Computed values

Calculations on lithium silver chloride (LiAg3Cl4) [#215] (-3% (001) biaxial strain) with GGA-PBE yield a volume of 26 Å³ per atom.
In the lab, unstrained AlN (P63mc) shows a volume of 10.43 Å³/atom (diffraction). Calculations on aluminum nitride (AlN) [#216] (+2% uniaxial strain parallel to [001]) with CHGNet 0.3.0+D3(BJ) (machine-learned potential) yield a volume of 10 Å³ per atom.